DFT results

- Cs2CeCl6 (Fm-3m): HSE lattice constant a 10.89 Å, density 3.185 g/cm³, mean distance to the nearest neighbour 2.881 Å, shortest distance between two atoms 2.604 Å
- tetragonal Ti5Rh4Pt (P4/mmm): GGA-PBEsol density of states within about 0.2 eV of the Fermi level 1.150 states/eV per atom, shear modulus (Hill average) 54.15 GPa, Young's modulus (Hill average) 149.5 GPa, elastic constant C11 282.8 GPa, elastic constant C12 141.8 GPa, elastic constant C13 188.7 GPa
- tetragonal TiWNiCu (P4mm): WC largest spin moment on one atom 0.000 μB
- rhombohedral NiAgAl3(11-20) surface (R3m), 8.5-Å-thick slab: GGA-PBEsol work function 4.18 eV
- Co3InN (Pm-3m), Cd substituting for In, 1 in 7: HSE (remark: doubtful: the cells may be in different spin or electronic states, so their differences needn't come from the stated change) net spin moment of the cell 27.14 μB, largest spin moment on one atom 1.512 μB
- orthorhombic TlFeBr3(010) surface (Pnma), 5.7-Å-thick slab: HISS largest spin moment on one atom 3.734 μB
- orthorhombic Zr7NbNi (Fmm2): r2SCAN+rVV10 (remark: doubtful: it includes the strain energy of another functional's geometry) energy of mixing from Zr8Ni and Nb8Ni in the I4/mmm structure 47.66 meV/atom
- orthorhombic AgInHfS3(110) surface (Cmcm), 3.5-Å-thick slab: HSE electron affinity 4.24 eV
- tetragonal ordered W0.5Mo0.5 (P4/nmm): r²SCAN volume 15.8 Å³ per atom
- hexagonal GaTe (P63/mmc), Be substituting for Ga, 6.25% Be: HSE06+D3(BJ) computed gap between filled and empty levels 0.000 eV
- CoPS (P21/c), (100) surface, 10.7 Å film: SevenNet-l3i5 (machine-learned potential) surface energy 0.60 J/m²
- monoclinic YCuTe2 (P2/m), Ag_Cu center, 12.5% Ag doping: DD-r2SCANH computed widest gap near the Fermi level 1.065 eV, computed gap between filled and empty levels 1.065 eV [experimental value: undoped YCuTe2 (low-temperature trigonal, P-3m1): band gap 0.6 eV (ceramic)]
- tetragonal LaNiAs2(100) surface (P4/nmm), 7.9-Å-thick slab: BLYP density of states within about 0.2 eV of the Fermi level 0.767 states/eV per atom
- orthorhombic TiV2Ir(110) surface (Ama2), 9.8-Å-thick slab: r²SCAN surface energy 3.06 J/m²
- tetragonal LaY2In9 (P4/mmm), Pb_In center (site 3 of 4), sublattice concentration 1/18: r²SCAN substitution energy 0.29 eV
- tetragonal Na2AgCl3(110) surface (I4/mmm), 11.1-Å-thick slab: r²SCAN surface energy 0.20 J/m²